| formula | symmetry | system | experiment | functional | remark | result |
|---|---|---|---|---|---|---|
| BaVAsO<sub>6</sub> | P-31c | - | - | DFT-HSE06 | - | density 4.852 g/cm³; mean distance to the nearest neighbour 1.930 Å; lattice constant a 4.972 Å; lattice constant c 11.48 Å |
| Sc<sub>2</sub>S<sub>2</sub>Te | Immm | - | - | GLLB-SC | - | hole mass (harmonic mean over directions) 0.330 m_e |
| LiLa<sub>2</sub>FeO<sub>6</sub> | R-3 | -2% biaxial strain in the (11-20) plane | - | DFT-PBEsol | not the ground state | volume 11 Å³ per atom |
| TiWRu<sub>3</sub>Co<sub>2</sub>Ni | I2<sub>1</sub>2<sub>1</sub>2<sub>1</sub> | at 2 GPa | - | DFT-PBEsol | - | computed band gap 0.0 eV |
| K₂NiCoH₆ | P3̄m1, no. 164 | - | - | r²SCAN+rVV10 | - | net magnetic moment 0.1 μB per atom |
| C<sub>20</sub>H<sub>14</sub>N<sub>2</sub>O<sub>8</sub> | P-1 | at 2 GPa | C20H14N2O8 (P-1) at ambient pressure: volume 9.84 Å³/atom (296 K, diffraction) | DFT (LDA) | - | volume 8 Å³ per atom |
| W<sub>5</sub>TiNi<sub>2</sub> | P-4m2 | - | - | DFT-PBEsol | - | density of states within about 0.2 eV of the Fermi level 1.184 states/eV per atom |
| wurtzite manganese telluride | P6<sub>3</sub>mc | - | a = 4.48, c = 7.32 Å (wurtzite, 298 K); MnTe (hexagonal, P63/mmc): density 6 g/cm³ (298 K) | DFT-PBEsol | not the ground state | lattice constant a 4.426 Å; lattice constant c 7.218 Å; density 4.950 g/cm³; mean distance to the nearest neighbour 2.708 Å; shortest distance from Te to its first shell of neighbours 2.708 Å; longest distance from Te to its first shell of neighbours 2.713 Å |
| Fe2NiPt | P4/mmm | - | - | SCAN+rVV10 | - | formation energy -0.4 eV per atom |
| Sr<sub>2</sub>Pd<sub>3</sub>ZnGa<sub>4</sub> | P-4m2 | on the lattice of Sr2Au3ZnGa4 | - | DFT-HSE06 | - | computed band gap 0.0 eV |
| Ca2SO | Pmma | - | - | WC | - | computed smallest direct gap 0.831 eV |
| MgV<sub>2</sub>O<sub>2</sub>F<sub>8</sub> | C2/m | +2% biaxial strain in the (001) plane | - | rev-vdW-DF2 | doubtful | hole mass (harmonic mean over directions) 9.275 m_e |